Simulation summary

ZnCdMnNbO6 (space group P1), spins alternating (010) planes by r²SCAN+rVV10 → net magnetic moment μ 0.00 μ_B/atom
C5 Fe1 O5 (space group #15) by SevenNet-0+D3(BJ) (machine-learned potential) → volume per atom 14.8 Å³/atom; vs measured: volume = 16.01 Å³/atom (diffraction)
scandium(III) selenide (Sc2Se3) (space group #70), +1% biaxial strain parallel to (001) by HSEsol → computed energy band gap 1.40 eV; vs measured: unstrained Sc2Se3 (Fddd): band gap = 2.13 eV
Co5 Si1 (space group #164) by MACE-MPA-0 (machine-learned potential) → C44 55.10 GPa, Poisson's ratio νH in the Hill approximation 0.389, speed of sound (longitudinal, polycrystalline) 5.998 km s⁻¹, S-wave velocity of the polycrystalline material 2.558 km s⁻¹, θD from elastic constants 388.6 K
C12H8O4S4 (space group #20) by r²SCAN+D3(BJ) → computed lowest direct bandgap 1.751 eV
FeB-type titanium monosilicide (space group #62) by rMS-RPBEl → density of states within about 0.2 eV of the Fermi energy 0.290 states/eV per atom
Ag1 Al8 Ni1 Pt2 (space group #10) by MACE-MPA-0 (machine-learned potential) → G_Hill 28.51 GPa, Young's modulus (Voigt–Reuss–Hill average) 79.19 GPa, Poisson's ratio νH in the Hill approximation 0.389, speed of sound (longitudinal, polycrystalline) 4.661 km s⁻¹, S-wave velocity of the polycrystalline material 1.987 km s⁻¹, θD from elastic constants 272.3 K
α-krypton difluoride (space group #139), under 2 GPa by HSE06+D3 (remark: without LO-TO splitting) → top zone-centre optical mode 528 1/cm